Computed values

r2SCAN+rVV10 predicts that CsThPaSe₅ [Amm2, #38] has a volume of 34 Å3/atom.
r²SCAN predicts that Li₂HfV₂O₅ [C2/m, #12] has a ΔH_f of -2.7 eV/atom.
vdW-DF-cx predicts that TlBr2 [I-42m] has a ΔH_f of -0.6 eV/atom.
HSEsol predicts that NaGa₂PTe₂ [Amm2, #38] has a calculated direct band gap of 0.91 eV and a ρ_calc of 4.69 g/cm3.
PBE gives BaSiOSe₂ [P2₁2₁2₁, #19] a ρ_calc of 4.19 g/cm3, a signed distance to the hull of all other phases (positive above) of 39 meV per atom and a cohesive energy (E_coh) of 4.79 eV/atom.
In experiments on CsGeCl3 (hexagonal), the density is 3.15 g/cm³ (298 K). r²SCAN predicts that rhombohedral cesium germanium trichloride has a ρ_calc of 3.20 g/cm3, a signed distance to the hull of all other phases (positive above) of -41 meV per atom and a cohesive energy (E_coh) of 3.23 eV/atom.
r2SCAN+rVV10 predicts that CsSnI₂Br perovskite [P4/mmm, #123] has a ρ_calc of 4.43 g/cm3, a signed distance to the hull of all other phases (positive above) of 25 meV per atom and a cohesive energy (E_coh) of 2.87 eV/atom.
PBE+U gives CsVI₃ [P6₃/mmc, #194] a magnetic moment of 0.0 μB/atom.
PBE predicts that NaLa₂IrO₆ [P2₁/c, #14] has a magnetic moment of 0.2 μB/atom.
PBE gives Re₂Os₂P [P6₃/mmc, #194] a B_0 of 336 GPa.
Measurements on CsInSn2S6 (layered SnS2-derived, trigonal, R-3m) find a band gap of 2.47 eV (powder, 300 K, UV-Vis diffuse reflectance). HSE06 gives CsInSn2S6 [P-31m] a calculated E_g of 2.6 eV.
r2SCAN+rVV10 gives ScSi₂O₅(OH) [P1̄, #2] a calculated E_g of 5.3 eV.
When K2NbCl6 (Fm-3m) is measured, the formation enthalpy is -1594 kJ/mol. r²SCAN predicts that K2NbCl6 [P21/c] has a ΔH_f of -1.9 eV/atom.
PBE predicts that Ce5Ir13 [R-3m] has a magnetic moment of 0.0 μB/atom.
r2SCAN+D4 predicts that Si₂H₄Cl₃ [P1, #1] has a signed distance to the hull of all other phases (positive above) of 126 meV per atom.
PBE gives inverse perovskite Ca₃TlN a volume of 24 Å3/atom.